Crystal	Symmetry	System	experimental value	Functional	Remark	Electrical resistivity at 300 K [μΩ·cm]
W₂Mo	Cmme, #67	in the unit cell of TaW₂	-	DFT (PBEsol)	-	7
AlCa₂Sr	P4mm, #99	-	-	DFT (PBEsol)	-	37
WNbAsP	Imm2, #44	-	-	DFT (r2SCAN)	-	20
GaMg₇	Fm3̄m, #225	-	-	DFT (PBEsol)	-	7
W₃Ta	P4/nmm, #129	-	-	DFT (r2SCAN)	-	5
MoZrTiSi₆	P2, #3	-	-	DFT (r2SCAN)	-	20
W2Ru3Al3	Amm2	-	-	DFT (r2SCAN)	doubtful	114
PtAg	P4/mmm, #123	1/1 SL	-	DFT (PBEsol)	-	7
SrRu2Si2	I4/mmm	-	-	DFT (PBEsol)	-	27
Cu₂P	Fm3̄m, #225	-	-	DFT (PBEsol)	-	7
GaCuZr	P6̄m2, #187	-	-	DFT (r2SCAN)	-	30
PdBaAs	P6̄m2, #187	-	-	DFT (r2SCAN)	doubtful: two programs disagree under PBEsol	32
Zr3CN2	Immm	-	-	DFT (r2SCAN)	-	14
ZnRu₂V	P4/mmm, #123	-	-	DFT (PBEsol)	-	31
SrBa	Fd3̄m, #227	-	-	DFT (r2SCAN)	doubtful: two programs disagree under PBEsol	68
Ga₂TaTi₃C₂	P3m1, #156	-	-	DFT (r2SCAN)	-	31
InZrSc₂	Pmm2, #25	-	-	DFT (r2SCAN)	-	46
ZrAgZn2	Fm-3m	-	-	DFT (r2SCAN)	-	28
TiMoSi	Fmmm	-	-	DFT (r2SCAN)	-	51
NiSi₂ (nickel disilicide)	Fm3̄m, #225	-	resistivity = 50 μΩ cm (295 K)	DFT (PBEsol)	-	11
WNb₂HfP₄	Pmm2, #25	-	-	DFT (r2SCAN)	doubtful	62
Al₂InZnSr	Imm2, #44	-	-	DFT (r2SCAN)	-	12
RhRu₂	R32, #155	-	-	DFT (PBEsol)	-	10
SnTi₄N₂O	P6̄m2, #187	-	-	DFT (PBEsol)	-	28
Al₄Co₂Rh	R3̄m, #166	-	-	DFT (PBEsol)	-	15
MoTaC₂	P6̄, #174	in the unit cell of TaNbC₂	-	DFT (r2SCAN)	-	105
InSr₃O	Pm3̄m, #221	(001) biaxial strain, ε_∥ = +2%, ε_⊥ = 0	-	DFT (r2SCAN)	-	70
WC-type niobium mononitride	-	(101̄0) plane strained biaxially by -2%	unstrained NbN (fcc, Fm-3m): resistivity = 78 μΩ cm	DFT (r2SCAN)	doubtful	26
In₃NiPd	P3m1, #156	-	-	DFT (PBEsol)	-	8
Al₈Sr₃Ba	P3m1, #156	in the unit cell of BaCa₃Al₈	-	DFT (PBEsol)	-	29
NbTiMo2	F-43m	-	-	DFT (PBEsol)	-	11
ScTaB4	P6/mmm	on the lattice of ScVB4	-	DFT (PBEsol)	-	6